DFT results

formula & symmetry & system & functional & cell volume per atom [Å^3/atom] & observed \\
\hline
YHBrI & #186 & - & MACE-MPA-0+D3(BJ) (machine-learned potential) & 24.2 & - \\
WMo & Cmme & - & optPBE-vdW & 16.1 & - \\
HfZr3O & #221 & - & rSCAN & 18.6 & - \\
Mo2Nb2CN3 & #25 & - & vdW-DF-cx & 10.4 & - \\
CdHfN2 & I41/amd & - & DFT-LDA & 12.3 & - \\
TaGe2 & P6222 & at 15 GPa & DFT (PBEsol) & 14.6 & TaGe2 (P6222) at ambient pressure: volume = 15.79 Å³/atom (diffraction) \\
Rb2KPdCl5F & #8 & - & HSE06 hybrid DFT & 28.0 & - \\
BaAgZn2Ga & #44 & at 1 GPa & DFT-LDA & 20.5 & - \\